Calculated properties

Compound, Symmetry, System, Theory, Calculated band gap [eV], experiment
CrB4, Immm, -, rSCAN, 0.00, -
rhombohedral gallium monosulfide, R-3m, "two-dimensional (2D) nanosheet, 3-layer-thick film", r2SCAN+D3(BJ), 2.26, "GaS (3-layer polytype, R-3m): band gap 2.55 eV (film, room-temperature photoluminescence)"
rhombohedral ordered Si0.5Sn0.5, R-3m, "(0001) slab, 6.9 Å thick hydrogen-passivated film", LDA, 0.70, -
orthorhombic LiBiI4, Imma, -, HSE06@PBE, 2.35, -
monoclinic Bi2Sb2S3Te3, Cm, -, HSE06+D3(BJ), 0.71, -
AlN, F-43m, "(110) surface, 4.6 Å film", PBE+D3(BJ), 1.69, "bulk AlN (zinc blende, F-43m): band gap 5.34 eV (indirect)"
PtSi4, P4/nbm, "(101) surface, 3.6 Å film", PBE, 0.00, -
rock-salt PbSe, Fm-3m, "(110) surface, 4.4 Å film", HSE06, 2.21, "bulk PbSe (halite, Fm-3m): band gap 0.26 eV (298 K)"
orthorhombic HgZn2SeTe2, Imm2, "(100) slab, d_slab = 8.6 Å", HSE06@PBE, 1.94, -
monoclinic PbSi5Ge3C3, Cm, -, LDA, 0.00, -
cubic Zn4S3O, P-43m, -, LDA, 0.86, -
silicon(IV) oxide, -, "(100) thin film, with a thickness of about 8 Å", HSEsol, 6.44, -